At the r2SCAN meta-GGA level, orthorhombic BaGe2 shows a volume of 31 Å³ per atom. Experiment gives BaGe2 (I41/amd) a volume of 27.76 Å³/atom (diffraction).
According to r2SCANh, Sn8Mg16Ge8SbP31 (P1, triclinic) has a volume of 24 Å³ per atom.
According to rev-vdW-DF2, Si15AsF64 (P-43m, cubic) has a volume of 16 Å³ per atom.
At the r2SCAN meta-GGA level, Hf8N7 (Fm-3m, cubic) shows a volume of 12 Å³ per atom.